Simulation summary

PET-OMat-S (machine-learned potential) run on InRh2Mg (Fm-3m) finished: volume = 16.0 Å³ per atom
PBEsol run on NbWC2 (Amm2) finished: volume = 10.8 Å³ per atom
r²SCAN run on Cu3Sn (P63/mmc) finished: volume = 14.1 Å³ per atom [measured: Cu3Sn (Cmcm): volume 14.29 Å³/atom (293 K, diffraction)]
PBEsol run on LaSc4 (I4/mmm) finished: volume = 25.7 Å³ per atom
PBEsol run on Ag3SiF7 (Cm) finished: volume = 13.7 Å³ per atom
WC run on wurtzite cadmium monoxide, initial structure: wurtzite finished: volume = 16.1 Å³ per atom [measured: CdO (Fm-3m): volume 12.94 Å³/atom (diffraction)]
MACE-MPA-0 (machine-learned potential) run on Sn2HgMgP4 (I-4), ε_[001] = -0.8%, uniaxial finished: volume = 25.5 Å³ per atom
r²SCAN run on SnY2MgN4 (I-42m) finished: volume = 16.2 Å³ per atom